Crystal, Space group, System, Method, Remark, Result, expt.
hcp indium metal, P63/mmc, -, DFT (PBE), "doubtful: the k-mesh, or the interpolation on it, may be too coarse", D(E) averaged from about 0.2 eV below to about 0.2 eV above EF 0.475 states/eV per atom; ⟨vF⟩ 12.81 10⁵ m/s, -
HfTi2, C2/m, "ε = +2.4% along [001], all other strain components zero", DFT (r2SCAN), -, D(E) averaged from about 0.2 eV below to about 0.2 eV above EF 0.941 states/eV per atom; strain energy per atom 5.860 meV atom⁻¹; uniaxial stress σ (positive in tension) 4.111 GPa, -
B2 MgAu, -, -, DFT (PBE), -, D(E) averaged from about 0.2 eV below to about 0.2 eV above EF 0.280 states/eV per atom; ⟨vF⟩ 12.99 10⁵ m/s; VRH shear modulus G 30.55 GPa; Young's modulus E in the Hill approximation 81.58 GPa; single-crystal elastic constant C11 102.0 GPa; single-crystal elastic constant C12 72.83 GPa, -
CdHgTe2, P4/mmm, +0.75% uniaxial strain along [001], DFT (r2SCAN), -, D(E) averaged from about 0.2 eV below to about 0.2 eV above EF 0.417 states/eV per atom, -
CsCl-type TiCo, -, -1.5% strain applied along the [111] axis, SCAN, doubtful, D(E) averaged from about 0.2 eV below to about 0.2 eV above EF 1.427 states/eV per atom; ⟨vF⟩ 3.052 10⁵ m/s, -
AlCu, Pm-3m, -, DFT-LDA, -, D(E) averaged from about 0.2 eV below to about 0.2 eV above EF 0.324 states/eV per atom; ⟨vF⟩ 9.106 10⁵ m/s, -
Mg5LaY4, P4/mmm, "ε = -1.5% along [100], all other strain components zero", DFT (PBEsol), -, D(E) averaged from about 0.2 eV below to about 0.2 eV above EF 1.201 states/eV per atom, -
AgSe3, P4/mmm, -, DFT (r2SCAN), -, D(E) averaged from about 0.2 eV below to about 0.2 eV above EF 0.370 states/eV per atom; ⟨vF⟩ 11.95 10⁵ m/s, -
ZrTaC2, R-3m, -, LAK, -, D(E) averaged from about 0.2 eV below to about 0.2 eV above EF 0.258 states/eV per atom; ⟨vF⟩ 8.059 10⁵ m/s, -
RuSi2, I4/mmm, cell parameters taken from RuAl2, DFT (r2SCAN), -, D(E) averaged from about 0.2 eV below to about 0.2 eV above EF 0.695 states/eV per atom; ⟨vF⟩ 4.859 10⁵ m/s, -
CuBiO2, P4mm, -, DFT (PBE), -, D(E) averaged from about 0.2 eV below to about 0.2 eV above EF 0.201 states/eV per atom; ⟨vF⟩ 4.989 10⁵ m/s; VRH shear modulus G 16.30 GPa; Young's modulus E in the Hill approximation 43.85 GPa; single-crystal elastic constant C11 112.4 GPa; single-crystal elastic constant C12 79.80 GPa, -
B20 manganese silicide, -, (001) plane strained biaxially by -0.5%, DFT (PBE), -, D(E) averaged from about 0.2 eV below to about 0.2 eV above EF 0.608 states/eV per atom; spin polarization around the Fermi energy -53.05 %; maximum local spin moment 1.015 μB; strain energy per atom 0.935 meV atom⁻¹; mean in-plane stress σ∥ (positive = tensile) -2.245 GPa, "unstrained MnSi (cubic B20, P213): ordered moment = 0.4 μB (for Mn, 0 K)"